First-principles data

Task: estimate the DFT-r2SCAN result for InGaP2 in R3m (on the lattice of InGaAs2) (remark: without LO-TO splitting).
Answer: ω_max(Γ) 308 cm⁻¹
Experimentally, unstrained InGaP2 (alloy, F-43m) has a highest zone-centre phonon of 372 cm⁻¹ (infrared transmission).

Q: What does GFN1-xTB (tight binding) give for GeSi5 in Imm2 (external pressure of 4 GPa) (remark: without LO-TO splitting)?
A: The ω_max(Γ) is 475 cm⁻¹.

Task: estimate the DFT-PBEsol result for ordered Ga0.5Al0.5N in R3m (shear strain of +4.5% between the [11-20] and [1-100] directions) (remark: without LO-TO splitting).
Answer: ω_max(Γ) 708 cm⁻¹

Task: estimate the Stillinger-Weber (force field) result for Cd2SSe in P3m1 (remark: without LO-TO splitting).
Answer: ω_max(Γ) 363 cm⁻¹

Task: estimate the MACE-MPA-0 (machine-learned potential) result for Cu4SnSiO8 in P2/m (remark: without LO-TO splitting).
Answer: ω_max(Γ) 673 cm⁻¹

Q: What does GFN1-xTB (tight binding) give for ordered GaP0.25As0.75 in Amm2 ((001) plane strained biaxially by +1.5%) (remark: without LO-TO splitting)?
A: The ω_max(Γ) is 285 cm⁻¹.

Q: What does DFT-r2SCAN give for rutile GeO2 in P42/mnm (remark: without LO-TO splitting)?
A: The ω_max(Γ) is 853 cm⁻¹.
In the lab, it shows a highest zone-centre phonon of 870 cm⁻¹ (rutile, B2g Raman).

Task: estimate the DFT-PBE result for TlScTe2 in P4/mmm (remark: without LO-TO splitting).
Answer: ω_max(Γ) 99 cm⁻¹

Task: estimate the MACE-MPA-0 (machine-learned potential) result for FeSb (iron monoantimonide) in P63/mmc (remark: without LO-TO splitting).
Answer: ω_max(Γ) 203 cm⁻¹

Task: estimate the DFT-PBE result for Cu2PbNP in P4/mmm (remark: without LO-TO splitting).
Answer: ω_max(Γ) 565 cm⁻¹

Task: estimate the GFN1-xTB (tight binding) result for In5AlP6 in P-4m2 (remark: without LO-TO splitting).
Answer: ω_max(Γ) 365 cm⁻¹

Q: What does DFT (LDA) give for Al4TeSeS2 in P3m1 ((0001) plane strained biaxially by +1.5%) (remark: without LO-TO splitting)?
A: The ω_max(Γ) is 458 cm⁻¹.

Q: What does rigid-ion Morse (force field) give for Sn2GeSiO8 in Cmm2 ((010) plane strained biaxially by -1.5%) (remark: without LO-TO splitting)?
A: The ω_max(Γ) is 973 cm⁻¹.

Q: What does PET-OMat-S (machine-learned potential) give for Co3Pd3In2Bi2 in Pmm2 (remark: without LO-TO splitting)?
A: The ω_max(Γ) is 242 cm⁻¹.

Q: What does DFT-PBEsol give for ordered In0.5Sc0.5N in P4/mmm (remark: without LO-TO splitting)?
A: The ω_max(Γ) is 510 cm⁻¹.

Q: What does MEAM (force field) give for CoCu in P-6m2 (remark: without LO-TO splitting)?
A: The ω_max(Γ) is 230 cm⁻¹.

Task: estimate the DFT-PBEsol result for Na2AgSbBr6 in Fm-3m (remark: without LO-TO splitting).
Answer: ω_max(Γ) 189 cm⁻¹

Q: What does MACE-MPA-0 (machine-learned potential) give for Ac2ZnSn in Fm-3m ((001) plane strained biaxially by -1%) (remark: without LO-TO splitting)?
A: The ω_max(Γ) is 104 cm⁻¹.

Q: What does rev-vdW-DF2 give for WMoS2Se2 in P-6m2 ((0001) plane strained biaxially by -1.2%) (remark: without LO-TO splitting)?
A: The ω_max(Γ) is 423 cm⁻¹.

Q: What does DFT-PBE give for CuInS2 (copper indium sulfide) in P3m1 (lattice parameters set to CuInSe2 values) (remark: without LO-TO splitting)?
A: The ω_max(Γ) is 300 cm⁻¹.
Experimentally, unstrained CuInS2 (I-42d) has a highest zone-centre phonon of 328 cm⁻¹ (infrared spectroscopy).

Q: What does DFT (LDA) give for GeSi11 in R3 (remark: without LO-TO splitting)?
A: The ω_max(Γ) is 504 cm⁻¹.

Q: What does DFT-r2SCAN give for HfZr2TiO8 in C222 (uniaxial strain ε = -0.8% along [001]) (remark: without LO-TO splitting)?
A: The ω_max(Γ) is 823 cm⁻¹.

Task: estimate the PW91 result for cubic barium fluoride in Fm-3m (remark: without LO-TO splitting).
Answer: ω_max(Γ) 236 cm⁻¹
When it is measured, the highest zone-centre phonon is 240.9 cm⁻¹ (fluorite, single crystal, 300 K, Raman spectroscopy).

Task: estimate the PET-OMAD-S (machine-learned potential) result for CaLiAs in P-62m (remark: without LO-TO splitting).
Answer: ω_max(Γ) 379 cm⁻¹